DFT results

formula	symmetry	system	functional	remark	volume per atom [Å^3/atom]	expt.
ordered InP0.125As0.875	R3, No. 146	-1.5% strain applied along the [1-100] axis	DFT-PBE	-	26.5	-
MgZnSe2	R-3m	-	PET-MAD-S 1.6 (machine-learned potential)	-	19.7	-
CuCrAsBr	R3m, No. 160	-	DFT-PBE	-	20.6	-
GeBi4Te7	P-3m1	-	GFN1-xTB (tight binding)	-	28.9	-
matlockite (PbFCl)	P4/nmm, No. 129	-	DFT-PBEsol	-	19.8	volume = 20.40 Å³/atom (diffraction)
MoSnSi	P3212	-3% biaxial strain in the (0001) plane	DFT-PBEsol	-	15.6	-
Sn3CGe2	I-4m2, No. 119	+2.25% biaxial strain parallel to (001)	MACE-MPA-0 (machine-learned potential)	-	24.8	-
ordered Ca0.5Sr0.5TiO3	Amm2, No. 38	-	rigid-ion Morse (force field)	doubtful	11.7	-